Simulation summary

Calculations on KTbO2 (R-3m) with HSE06 yield a volume of 16.3 Å³ per atom. Calculations on LaTe<sub>5</sub> (Cmcm, no. 63) with r²SCAN+D4 yield a volume of 38.3 Å³ per atom. Calculations on LaIr<sub>2</sub>Ge<sub>2</sub> (P4/nmm, no. 129) with r2SCAN yield a volume of 18.7 Å³ per atom. Calculations on Sc<sub>5</sub>Ir<sub>4</sub>Si<sub>10</sub> (P4/mbm, no. 127) with r2SCAN yield a volume of 16.4 Å³ per atom. With HSE06, we obtain for Y<sub>6</sub>UO<sub>12</sub> (R-3, no. 148) a volume of 14.0 Å³ per atom. Calculations on Rb<sub>2</sub>TiO<sub>3</sub> (Cmce, no. 64) with r2SCAN yield a volume of 19.9 Å³ per atom. With r2SCAN, we obtain for MgGeN2 (I-42d) a volume of 11.7 Å³ per atom. Calculations on 4H-SiC (P63mc) with r2SCAN yield a volume of 10.3 Å³ per atom. In the lab, SiC (51-layer polytype, R3m) shows a volume of 10.34 Å³/atom (diffraction).